Computed values

- Ti2N (I41/amd): LDA E_f -1.63 eV per atom; vs measured: Ti2N (P42/mnm): formation enthalpy = -397.4 kJ/mol, or -1.373 eV/atom (handbook value quoted as experimental)
- Hf2GeSiO8 (I-4): HSE06@PBE calculated largest spacing between adjacent energy levels near the Fermi level 6.542 eV, calculated ε(lowest unoccupied) − ε(highest occupied) 6.542 eV
- Na2BrCl (P4/mmm): PBE polycrystalline transverse sound velocity 2.190 km s⁻¹, Debye temperature from elastic constants 246.9 K
- HfTi3Si4 (Pm), neutral point defect V(Si) (site 4 of 4), 32-atom host supercell: PBEsol mean radial shift ⟨Δr⟩ of the defect's first neighbours (negative if inward) -0.025 Å, largest displacement magnitude among host-lattice atoms 0.099 Å
- perovskite KZnF3 (Pm-3m), neutral K vacancy, 35-atom cell: PBEsol (remark: doubtful) total spin moment ms of the cell 0.003 μ_B, max. atomic spin moment ms 0.000 μ_B
- polar orthorhombic HfO2 (Pca21), point defect P(O) (3-fold site), substituted fraction x = 1/16: r²SCAN (remark: doubtful: it includes the strain energy of another functional's geometry) substitutional energy 8.48 eV
- Nb3Co3Ni5 (Cm): LDA (remark: doubtful: it includes the strain energy of another functional's geometry) E_f -0.21 eV per atom
- InGaSe2 (P3m1), two-dimensional crystal, 3-layer slab: PBE0@PBE calculated min. direct gap 2.085 eV
- (100)-oriented InGa2N3 surface (Cmc21), slab thickness = 14.9 Å: HSE06@PBE ionization energy 6.84 eV
- PtNiGe2, (010) film, about 11 Å thick (on the ordered crystal's own axes): PBE near-Fermi-level density of states (DOS, window half-width ≈ 0.2 eV) 0.376 states/eV per atom
- (111)-oriented Pt3Au surface (Pm-3m), slab thickness = 11.6 Å: PBEsol vacuum work function 5.90 eV
- (11-20)-oriented InAlPAs surface (R3m), slab thickness = 6.2 Å: PBEsol ionization energy 5.30 eV
- 1T-NiTe2, point defect Pt(Ni), substituted fraction x = 1/9: BLYP near-Fermi-level density of states (DOS, window half-width ≈ 0.4 eV) 0.502 states/eV per atom
- vysotskite (PdS) (P42/m), neutral point defect V(Pd) (site 1 of 3), 32-atom host supercell, Pd-rich regime: PBE energy of formation 2.23 eV
- Nb (I4/mmm), neutral point defect V(Nb), 32-atom supercell at +1.5% equibiaxial strain parallel to (001), pure elements as reservoirs: r2SCAN+D3(BJ) (remark: doubtful: it includes the strain energy of another functional's geometry) energy of formation 2.84 eV; vs measured: Nb (Im-3m): vacancy formation energy = 2.65 eV (by positron annihilation)
- GaAlN2, (11-20) surface slab, ~8 Å thick, outermost Ga replaced by In: PBE CBM depth below vacuum 3.92 eV